Simulation summary

* Cu$_{4}$NiSi$_{2}$S$_{7}$($\bar{1}$11) surface in P1, top layer Cu, then S and SiS, from the bulk band edges: r²SCAN ionization energy 5.47 eV
* Bi$_{3}$FeO$_{6}$(110) surface in Cmc2$_{1}$, top layer O, then Bi, O and Fe: r2SCAN+U directionally averaged tensile surface stress 0.1 N/m
* Y2(CN2)3 in R-3c, P on N's site: r2SCAN with HSE06 band edges (remark: further charges may be stable) (4+/2+) CTL above the VBM 0.32 eV, (4+/2+) CTL below the CBM 4.90 eV, (2+/+) CTL above the VBM 1.13 eV, (2+/+) CTL below the CBM 4.09 eV, (+/0) CTL above the VBM 1.24 eV, (+/0) CTL below the CBM 3.99 eV
* AgBi$_{3}$O$_{2}$(PO$_{4}$)$_{2}$ in P1, C replacing O, site 1a at 0.21 0.51 0.73: r2SCAN with HSE06 band edges (remark: further charges may be stable) (0/-) CTL above the VBM 1.51 eV, (0/-) CTL below the CBM 2.21 eV, (-/2-) CTL above the VBM 1.58 eV, (-/2-) CTL below the CBM 2.15 eV
* InNbO4 in P2/c: r²SCAN cell volume per atom 12.1 Å³/atom; vs expt.: volume 11.96 Å³/atom (diffraction)
* triclinic CaSi$_{2}$O$_{5}$, F replacing O, site 2i at 0.07 0.2 0.39: r2SCAN with HSE06 band edges N$_{unpaired}$ (q = +1) 0.00, N$_{unpaired}$ (q = 0) 1, N$_{unpaired}$ (q = -1) 0.00
* clinopyroxene MgGeO$_{3}$, O vacancy, site 8f at 0.12 0.26 0.12, in the growth that favours it most: r2SCAN with HSE06 band edges (remark: further charges may be stable) formation energy ΔE$_{f}$ with the Fermi level at the center of the bandgap 0.85 eV
* CdTe, As replacing Te adjacent to As replacing Te: HSE06 (remark: a lower state of As_Te–As_Te(+1) may be missing) (2+/+) CTL above the VBM 0.19 eV, (2+/+) CTL below the CBM 1.32 eV